- MgTa₂O₆ (magnesium tantalum oxide) (Cmmm): SevenNet-0 (machine-learned potential) average volume per atom 12 Å^3/atom; vs expt.: MgTa2O6 (P42/mnm): volume 11.38 Å³/atom (diffraction)
- SiPBr (Ima2): r2SCAN+D3(BJ) computed VBM–CBM gap 1.2 eV